Calculated properties

Within PBE, hexagonal Ni2In (space group P63/mmc) is found to have an atomic volume of 14 Å^3/atom. As measured, it has a volume of 12.97 Å³/atom (diffraction).